Calculated properties

crystal & space group & method & result & expt. \\
\hline
Mo4MnSiB2 & I4/mcm & r2SCAN & magnetization M 0.00 Bohr magnetons per atom & - \\
RbSnI3 & Cmcm & r2SCAN & average volume per atom 43.4 Å3/atom & RbSnI3 (Pnma): volume 41.84 Å³/atom (diffraction) \\